HSE06 gives ordered Hg₀.₆Zn₀.₄Te (100) (I4̄m2) (thickness t = 4.5 Å) a calculated smallest direct gap of 2.188 eV.

HISS predicts that RhSbS₃ (P2₁/m) has a calculated smallest direct gap of 1.422 eV.

HISS+SOC predicts that the (110) surface of GaAlSb2 (I-42d) (13.0 Å film) has a calculated smallest direct gap of 1.654 eV.

TASK gives a freestanding sheet of H₂P₂ZrO₆ (P3̄) (1 monolayer) a calculated smallest direct gap of 6.210 eV.

HSE06 predicts that the (11-20) surface of Rb2KAt3 (P-3m1) (5.2 Å film) has a calculated smallest direct gap of 3.980 eV.

HISS+SOC predicts that ordered PbS₀.₅Se₀.₅ (110) (I4₁/amd) (thickness t = 8.5 Å) has a calculated smallest direct gap of 1.538 eV. Measurements on bulk PbS0.5Se0.5 (alloy, Fm-3m) find a band gap of 0.33 eV (300 K).

HSE06 predicts that a freestanding sheet of Ge₂Sb₄STe₇ (Pm) (1 monolayer) has a calculated smallest direct gap of 0.969 eV.

HISS+SOC gives a freestanding sheet of CdI₂ (P3̄m1) (N = 4 layers) a calculated smallest direct gap of 3.534 eV. In experiments on CdI2 (P63mc), the smallest direct gap is 3.8 eV (at an unstated temperature, by optical reflectivity, on a single crystal).

HSE03 gives Pb₄SSe₂Te (112̄0) (R3m) (thickness t = 8.7 Å) a calculated smallest direct gap of 1.682 eV.

LDA predicts that Sn₂CaSe₃ (010) (C2/m) (thickness t = 19.0 Å) has a calculated smallest direct gap of 0.305 eV.

HSE06 predicts that Zn₂BeTe₃ (Imm2) has a calculated smallest direct gap of 2.781 eV.

HSE06 gives Sr₂OTe (010) (Cmcm) (thickness t = 14.6 Å) a calculated smallest direct gap of 1.389 eV.